Computed values

Crystal, Space group, Case, Functional, Remark, Result, lab value
InGa3P2Sb2, C2, -, r2SCAN, -, harmonic mean of the directional hole effective masses 0.132 m_e; maximum phonon frequency at Γ (simulation cell) 349.5 cm^-1; alloy formation enthalpy from the I-42d parent compounds In₂PSb and Ga₂PSb 11.73 meV/atom, -
RbLiBr2, Immm, +1.5% uniaxial strain along [100], vdW-DF2, -, cell volume per atom 33.1 Å3/atom, unstrained RbLiBr2 (Cmcm): volume 31.56 Å³/atom (diffraction)
orthorhombic CaZnO₂, #62, -, PBEsol+D3(BJ), -, electron band mass 0.34 m_e, -
monoclinic Sr₂Hf₂ZrO₈, #12, -, mBJ, -, electron band mass 1.44 m_e, -
orthorhombic TaRh, #63, -, BEEF-vdW, -, heat of formation -0.42 eV per atom, -
triclinic Sn₂SSe₃, #2, -, r2SCAN+rVV10, without LO-TO splitting, highest Γ-point phonon frequency 297 cm^-1, -
tetragonal BaMn₂Sb₂, #139, -, vdW-DF-C09, not the ground state, magnetization M 1.43 μB/atom, -
monoclinic Li₅H₄F, #12, -, SevenNet-l3i5 (machine-learned potential), without LO-TO splitting, highest Γ-point phonon frequency 1139 cm^-1, -
PbSn4S5, C2/m, -, PBEsol, -, bulk modulus B 60 GPa, -
trigonal Sc₃As₂S, #164, -, mBEEF, -, heat of formation -1.69 eV per atom, -
monoclinic BaSr₃Cu₄Sb₄, #12, -, HSE06, doubtful, calculated band gap 0.44 eV, -
tetragonal Cu₃ZnGa₂, #123, -, r2SCAN, without LO-TO splitting, highest Γ-point phonon frequency 196 cm^-1, -
cubic SnCuGe, #216, -, PET-OMat-S (machine-learned potential), -, bulk modulus B 75 GPa, -
wurtzite zinc telluride, #186, -, PBEsol, -, relative energy vs. the sphalerite-type polymorph 6.63 meV/atom, -
SrSnSe2, Cm, -, r2SCAN-L, -, electron band mass 0.23 m_e, -
monoclinic Rb₅HBr₃F, #8, -, HSE06, -, aggregate shear-wave velocity VS 1.389 km/s; Debye temperature ΘD from the average sound velocity 139.7 K, -
CsRb2Au3Bi2, R-3m, -, PBEsol, -, elastic stiffness coefficient c13 13.14 GPa; elastic stiffness coefficient c33 37.44 GPa; elastic stiffness coefficient c44 10.76 GPa; VRH Poisson's ratio 0.291; longitudinal acoustic velocity (polycrystalline average) 1.944 km/s; aggregate shear-wave velocity VS 1.055 km/s, -
trigonal W₃CrSi₂C₆, #156, -, r2SCAN, -, cell volume per atom 11.8 Å3/atom, -
LaY3Sb2Se2, Pm, -1.5% biaxial strain in the (100) plane, PBEsol, -, cell volume per atom 26.6 Å3/atom, -
ScTaN2O, Pmc21, -, r2SCAN+D3(BJ)-ATM, doubtful: it includes the strain energy of another functional's geometry, heat of formation -2.09 eV per atom, -
rhombohedral KYSSe, #160, -, HSE06, -, minimum optical phonon frequency ω_min at the Γ point (imaginary modes negative) 99.89 cm^-1, -
monoclinic AlInGaBAs₄, #6, -, vdW-DF2, -, calculated band gap 0.00 eV, -
VMoSi4, C2/m, on the lattice of TaMoSi4, PBEsol, -, average DOS within approximately ±0.2 eV of the Fermi level 0.380 states/eV per atom; ħω_p (directional average) 3.406 eV; direction-averaged resistivity scaling figure of merit (ρ0λ) 17.61 10⁻¹⁶ Ω m², -
orthorhombic Cs₃TaSe₂Po₂, #42, -, HSE06, -, calculated band gap 2.35 eV, -